Calculated properties

Task: estimate the Boltzmann equation in r²SCAN+rVV10 result for 2H-gallium(II) sulfide.
Answer: off-diagonal fraction κOD/κL at 300 K (BTE, r2SCAN) 0.16 %, lattice thermal conductivity anisotropy ratio κ_max/κ_min at 300 K (BTE, r2SCAN) 13.47, minimum over directions of the lattice thermal conductivity κl at 300 K from r2SCAN Boltzmann transport 3.04 W/(m K), average phonon linewidth-to-frequency ratio at 300 K from the Boltzmann transport equation with r2SCAN 0.47 % and BTE-calculated mean phonon thermal conductivity κph at 300 K using the r²SCAN functional 28.27 W/(m K)
In experiments on it, the thermal conductivity is 10 W/(m K) (single crystal, in the basal plane, 295 K, steady-state heat flow).

Task: estimate the Boltzmann equation in r²SCAN result for LiBeAs in P4/nmm, no. 129.
Answer: off-diagonal fraction κOD/κL at 300 K (BTE, r2SCAN) 2.15 %, lattice thermal conductivity anisotropy ratio κ_max/κ_min at 300 K (BTE, r2SCAN) 2.14, minimum over directions of the lattice thermal conductivity κl at 300 K from r2SCAN Boltzmann transport 4.65 W/(m K), average phonon linewidth-to-frequency ratio at 300 K from the Boltzmann transport equation with r2SCAN 2.86 % and isotropic average of the lattice thermal conductivity at 300 K at the r2SCAN level 8.2 W/(m K)

Task: estimate the Boltzmann equation in r²SCAN result for CsPt2Se3 in R-3m, no. 166.
Answer: off-diagonal fraction κOD/κL at 300 K (BTE, r2SCAN) 5.22 %, lattice thermal conductivity anisotropy ratio κ_max/κ_min at 300 K (BTE, r2SCAN) 6.87, minimum over directions of the lattice thermal conductivity κl at 300 K from r2SCAN Boltzmann transport 0.44 W/(m K), average frequency-normalised phonon broadening at 300 K at the r2SCAN level 1.0 % and isotropic average of the lattice thermal conductivity at 300 K at the r2SCAN level 2.17 W/(m K)

Task: estimate the Boltzmann equation in r²SCAN+rVV10 result for sodium orthoantimonate in P2/c, no. 13.
Answer: off-diagonal fraction κOD/κL at 300 K (BTE, r2SCAN) 9.36 %, lattice thermal conductivity anisotropy ratio κ_max/κ_min at 300 K (BTE, r2SCAN) 1.56, minimum over directions of the lattice thermal conductivity κl at 300 K from r2SCAN Boltzmann transport 3.05 W/(m K), average phonon linewidth-to-frequency ratio at 300 K from the Boltzmann transport equation with r2SCAN 2.39 % and direction-averaged lattice thermal conductivity κL at 300 K from dispersion-corrected r2SCAN 3.92 W/(m K)

Q: What does Boltzmann equation in r²SCAN give for LiZnAsO4 in Imma?
A: The off-diagonal fraction κOD/κL at 300 K (BTE, r2SCAN) is 7.02 %, the ratio of the largest to the smallest principal lattice thermal conductivity at 300 K calculated with r2SCAN is 1.47, the r2SCAN phonon thermal conductivity κph in the direction of poorest heat conduction at 300 K is 6.94 W/(m K), the average frequency-normalised phonon broadening at 300 K at the r2SCAN level is 2.6 % and the BTE-calculated mean phonon thermal conductivity κph at 300 K using the r²SCAN functional is 8.04 W/(m K).

Task: estimate the Boltzmann equation in r²SCAN result for wolframite-type ScTaO4 in P2/c.
Answer: off-diagonal fraction κOD/κL at 300 K (BTE, r2SCAN) 4.09 %, lattice thermal conductivity anisotropy ratio κ_max/κ_min at 300 K (BTE, r2SCAN) 1.76, minimum over directions of the lattice thermal conductivity κl at 300 K from r2SCAN Boltzmann transport 6.75 W/(m K), average phonon linewidth-to-frequency ratio at 300 K from the Boltzmann transport equation with r2SCAN 1.58 % and isotropic average of the lattice thermal conductivity at 300 K at the r2SCAN level 9.45 W/(m K)

Q: What does Boltzmann equation in r²SCAN give for Al4TiO8 in C2/m?
A: The off-diagonal fraction κOD/κL at 300 K (BTE, r2SCAN) is 3.59 %, the ratio of the largest to the smallest principal lattice thermal conductivity at 300 K calculated with r2SCAN is 2.84, the r2SCAN phonon thermal conductivity κph in the direction of poorest heat conduction at 300 K is 10.75 W/(m K), the average frequency-normalised phonon broadening at 300 K at the r2SCAN level is 1.4 % and the BTE-calculated mean phonon thermal conductivity κph at 300 K using the r²SCAN functional is 18.78 W/(m K).

Task: estimate the Boltzmann equation in r²SCAN+rVV10 result for CdSiSb2 in I-42d.
Answer: off-diagonal fraction κOD/κL at 300 K (BTE, r2SCAN) 1.69 %, lattice thermal conductivity anisotropy ratio κ_max/κ_min at 300 K (BTE, r2SCAN) 1.10, minimum over directions of the lattice thermal conductivity κl at 300 K from r2SCAN Boltzmann transport 5.50 W/(m K), average phonon linewidth-to-frequency ratio at 300 K from the Boltzmann transport equation with r2SCAN 1.00 % and BTE-calculated mean phonon thermal conductivity κph at 300 K using the r²SCAN functional 5.87 W/(m K)

Q: What does Boltzmann equation in r²SCAN give for ZnGaPS in R3m, no. 160?
A: The off-diagonal fraction κOD/κL at 300 K (BTE, r2SCAN) is 0.00 %, the lattice thermal conductivity anisotropy ratio κ_max/κ_min at 300 K (BTE, r2SCAN) is 1.09, the minimum over directions of the lattice thermal conductivity κl at 300 K from r2SCAN Boltzmann transport is 30.35 W/(m K), the average phonon linewidth-to-frequency ratio at 300 K from the Boltzmann transport equation with r2SCAN is 1.20 % and the isotropic average of the lattice thermal conductivity at 300 K at the r2SCAN level is 31.2 W/(m K).

Task: estimate the Boltzmann equation in r²SCAN result for 2H delafossite silver aluminate.
Answer: off-diagonal fraction κOD/κL at 300 K (BTE, r2SCAN) 0.49 %, lattice thermal conductivity anisotropy ratio κ_max/κ_min at 300 K (BTE, r2SCAN) 1.14, minimum over directions of the lattice thermal conductivity κl at 300 K from r2SCAN Boltzmann transport 39.30 W/(m K), average phonon linewidth-to-frequency ratio at 300 K from the Boltzmann transport equation with r2SCAN 0.85 % and isotropic average of the lattice thermal conductivity at 300 K at the r2SCAN level 42.9 W/(m K)

Task: estimate the Boltzmann equation in r²SCAN result for Y6IrO12 in R-3, no. 148.
Answer: off-diagonal fraction κOD/κL at 300 K (BTE, r2SCAN) 8.15 % and average frequency-normalised phonon broadening at 300 K at the r2SCAN level 2.1 %

Q: What does Boltzmann equation in r²SCAN+rVV10 give for ZnInAsSe in R3m?
A: The off-diagonal fraction κOD/κL at 300 K (BTE, r2SCAN) is 0.81 %, the lattice thermal conductivity anisotropy ratio κ_max/κ_min at 300 K (BTE, r2SCAN) is 1.08, the minimum over directions of the lattice thermal conductivity κl at 300 K from r2SCAN Boltzmann transport is 9.79 W/(m K), the average phonon linewidth-to-frequency ratio at 300 K from the Boltzmann transport equation with r2SCAN is 1.56 % and the direction-averaged lattice thermal conductivity κL at 300 K from dispersion-corrected r2SCAN is 10.1 W/(m K).

Task: estimate the Boltzmann equation in r²SCAN+rVV10 result for BiGa2S4 in P4/nnc, no. 126.
Answer: off-diagonal fraction κOD/κL at 300 K (BTE, r2SCAN) 4.43 %, lattice thermal conductivity anisotropy ratio κ_max/κ_min at 300 K (BTE, r2SCAN) 2.25, minimum over directions of the lattice thermal conductivity κl at 300 K from r2SCAN Boltzmann transport 3.37 W/(m K), average phonon linewidth-to-frequency ratio at 300 K from the Boltzmann transport equation with r2SCAN 1.61 % and BTE-calculated mean phonon thermal conductivity κph at 300 K using the r²SCAN functional 4.78 W/(m K)

Task: estimate the Boltzmann equation in r²SCAN result for Cd2In2O5 in R3m.
Answer: off-diagonal fraction κOD/κL at 300 K (BTE, r2SCAN) 4.00 %, lattice thermal conductivity anisotropy ratio κ_max/κ_min at 300 K (BTE, r2SCAN) 1.52, minimum over directions of the lattice thermal conductivity κl at 300 K from r2SCAN Boltzmann transport 4.20 W/(m K), average frequency-normalised phonon broadening at 300 K at the r2SCAN level 3.2 % and isotropic average of the lattice thermal conductivity at 300 K at the r2SCAN level 5.66 W/(m K)

Task: estimate the Boltzmann equation in r²SCAN result for CdZn4O5 in I-4m2.
Answer: off-diagonal fraction κOD/κL at 300 K (BTE, r2SCAN) 1.49 %, lattice thermal conductivity anisotropy ratio κ_max/κ_min at 300 K (BTE, r2SCAN) 2.23, minimum over directions of the lattice thermal conductivity κl at 300 K from r2SCAN Boltzmann transport 8.51 W/(m K), average phonon linewidth-to-frequency ratio at 300 K from the Boltzmann transport equation with r2SCAN 0.95 % and isotropic average of the lattice thermal conductivity at 300 K at the r2SCAN level 15.49 W/(m K)

Q: What does Boltzmann equation in r²SCAN give for Zn2SnSiP4 in I-4?
A: The off-diagonal fraction κOD/κL at 300 K (BTE, r2SCAN) is 0.28 %, the lattice thermal conductivity anisotropy ratio κ_max/κ_min at 300 K (BTE, r2SCAN) is 1.12, the minimum over directions of the lattice thermal conductivity κl at 300 K from r2SCAN Boltzmann transport is 25.62 W/(m K), the average phonon linewidth-to-frequency ratio at 300 K from the Boltzmann transport equation with r2SCAN is 0.83 % and the isotropic average of the lattice thermal conductivity at 300 K at the r2SCAN level is 27.7 W/(m K).